Computed values

- CsGeI3 [R3m]: GW (G0W0@PBE) calculated E_g (direct) 0.797 eV [observed: band gap 1.63 eV]
- tetragonal CaSrO₄ [I422], ε_[001] = +1.5%, uniaxial: CHGNet 0.3.0 (machine-learned potential) softest optical mode frequency at q = 0 (negative if unstable) 96.14 cm^-1
- Cr2Te2P, sheet: r²SCAN (remark: not the ground state) average distance from each atom to its closest neighbor 2.573 Å, thickness d from the bottommost to the topmost atom 5.983 Å, unit-cell edge length a 3.663 Å, average distance from the Cr site to its 6 nearest neighbors 2.595 Å
- trigonal Al₂AsP [P3m1], under biaxial strain of +3% in the (101̄0) plane: GGA-PBE energy relative to the unstrained structure 18.27 meV atom⁻¹, avg. in-plane stress (+ = tension) 4.293 GPa
- orthorhombic Cs₂BaSnBr₅Cl [Amm2]: PBE+D3 mean atomic volume 41.8 Å^3/atom
- tetragonal yttrium oxyiodide (YOI) [P4/nmm]: GGA-PBE (remark: doubtful: it includes the strain energy of another functional's geometry) formation enthalpy -2.79 eV/atom
- tetragonal Ba₃SrZr₂Nb₂O₁₂ [I4mm]: GGA-PBEsol electronic DOS in a window of about ±0.4 eV centered on the Fermi energy 0.197 states/eV per atom
- rhombohedral Co₂Ni₂Al₃ [R3̄m], under biaxial strain of +2.4% in the (0001) plane: GGA-PBE total magnetic moment per atom 0.28 Bohr magnetons per atom
- orthorhombic Pb₂CGe [Pmn2₁]: PET-OMAD-S (machine-learned potential) bulk modulus 56 GPa
- wurtzite zinc selenide: GGA-PBE calculated VBM–CBM gap 1.40 eV [observed: band gap 2.8 eV (wurtzite)]
- SnPbZrTiO6 [Imm2], -2.4% biaxial strain in the (001) plane: PET-OMAD-S (machine-learned potential) energy relative to the unstrained structure 7.353 meV atom⁻¹, avg. in-plane stress (+ = tension) -2.981 GPa
- tetragonal CsNa₂CuTe₂ [P4mm]: LDA electron band mass 0.10 mₑ
- orthorhombic CrNb₂CN₂ [Immm]: PET-OMat-S (machine-learned potential) mean atomic volume 10.6 Å^3/atom
- germanium monosulfide (GeS), 2D slab, uniaxial strain ε_xx = -0.75%, x ∥ shortest lattice vector: PBE+D3 electron affinity χ 3.35 eV
- CuPbO₂, 2D slab: LDA (remark: doubtful) E_vac − E_F 4.38 eV
- cubic strontium stannate, at 4 GPa: WC mean atomic volume 13.3 Å^3/atom [observed: SrSnO3 (Pnma) at ambient pressure: volume 13.07 Å³/atom (diffraction)]
- rhombohedral magnesium silicon nitride (MgSiN₂) [R3̄m]: LDA mean atomic volume 8.2 Å^3/atom
- orthorhombic Sn₃SiO₈ [Immm], under biaxial strain of +1.5% in the (001) plane: GGA-PBEsol mean atomic volume 11.3 Å^3/atom
- cubic Rb₂KAlF₆ [Fm3̄m]: optB88-vdW calculated VBM–CBM gap 6.80 eV
- trigonal Sn₂Ge₅C [P3m1]: MACE-MPA-0 (machine-learned potential) formation enthalpy 0.38 eV/atom
- monoclinic SiGe₇ [Cm], under biaxial strain of -2% in the (010) plane: GFN1-xTB (tight binding) electronic DOS in a window of about ±0.2 eV centered on the Fermi energy 0.068 states/eV per atom, energy relative to the unstrained structure 7.898 meV atom⁻¹, avg. in-plane stress (+ = tension) -2.510 GPa
- tetragonal KNaTa₂O₆ [P4/mmm], under biaxial strain of -1.2% in the (110) plane: PBE0@PBE calculated E_g (direct) 4.839 eV
- Ba2ZrTiO6 [P4/mmm]: PET-MAD-S 1.6 (machine-learned potential) mean atomic volume 13.8 Å^3/atom
- tetragonal Fe₅B₂P [I4/mcm], under biaxial strain of +1.5% in the (001) plane: rev-vdW-DF2 calculated VBM–CBM gap 0.00 eV